When Na2CdGeS4 in I-4 is calculated with HSE06 hybrid DFT, the theoretical band-gap energy is 3.41 eV.
We ran HSE06 hybrid DFT on tetragonal Ca(BF4)2 in I4/m and found that its theoretical band-gap energy is 10.41 eV.
When hexagonal LiYPd2Bi2 intermetallic in P6_3/mmc is calculated with r2SCAN meta-GGA, the theoretical band-gap energy is 0.00 eV.
When tetragonal BaMgHg2 intermetallic in P4/mmm is calculated with r²SCAN+rVV10, the theoretical band-gap energy is 0.00 eV.
We ran HSE06 hybrid DFT on monoclinic In2GeSiO6 in C2 and found that its theoretical band-gap energy is 3.26 eV.
When triclinic zirconium chloride (ZrCl3) in P-1 is calculated with r²SCAN+D4, the theoretical band-gap energy is 0.46 eV.
When Ta2Fe4ZnGe in P4/mmm is calculated with HSE06 hybrid DFT, the theoretical band-gap energy is 0.00 eV.
We ran HSE06 hybrid DFT on RbPSe2 in Imm2 and found that its theoretical band-gap energy is 1.99 eV.
When tetragonal cesium gold nitride (Cs2AuN3) in P4/mbm is calculated with r²SCAN+rVV10, the theoretical band-gap energy is 3.06 eV.
When monoclinic BeSi2CN2 in Cm is calculated with HSE06 hybrid DFT, the theoretical band-gap energy is 3.11 eV.
We ran DD-r²SCANH with spin-orbit coupling on pyrochlore Lu2Ge2O7 and found that its theoretical band-gap energy is 6.47 eV.
When GaSb(PO4)2 in C2 is calculated with DD-r²SCANH with spin-orbit coupling, the theoretical band-gap energy is 7.37 eV.
When PbFCl-type YOCl is calculated with HSE06 hybrid DFT, the theoretical band-gap energy is 6.58 eV.
Experimentally, SbSiTe3 (R-3) has a band gap of 0.6 eV (powder, optical absorption edge). When rhombohedral SbSiTe3 in R-3 is calculated with HSE06 hybrid DFT, the theoretical band-gap energy is 0.92 eV.
We ran DFT-LDA on tetragonal Mg3NiPt2Sn3 intermetallic in I-4m2 and found that its theoretical band-gap energy is 0.00 eV.
We ran DD-r²SCANH with spin-orbit coupling on HgCd2Br6 in P-31m and found that its theoretical band-gap energy is 3.93 eV.
We ran r2SCAN meta-GGA on tetragonal MgPtAl intermetallic in P4/nmm and found that its theoretical band-gap energy is 0.00 eV.
When hexagonal lithium zinc aluminum arsenide (LiZnAl3As4) in P6_3mc is calculated with HSE06+D3, the theoretical band-gap energy is 2.10 eV.
When GaGeSe in R-3m (start: r²SCAN) is calculated with GW (G0W0@r²SCAN), the theoretical band-gap energy is 1.32 eV.
We ran r2SCAN meta-GGA on orthorhombic AcSn4 intermetallic in Cmmm and found that its theoretical band-gap energy is 0.00 eV.
We ran HSE06 hybrid DFT on monoclinic sodium lanthanum tin selenide (Na3La3Sn2Se8) in C2 and found that its theoretical band-gap energy is 1.56 eV.
We ran HSE06 hybrid DFT on monoclinic potassium sodium gold phosphide (K3NaAu2P2) in P2_1/m and found that its theoretical band-gap energy is 1.34 eV.
When hexagonal copper antimonide (Cu7Sb) in P-6m2 is calculated with r2SCAN meta-GGA, the theoretical band-gap energy is 0.00 eV.
We ran r²SCAN+rVV10 on Na7Al3O8 in P-1 and found that its theoretical band-gap energy is 3.51 eV.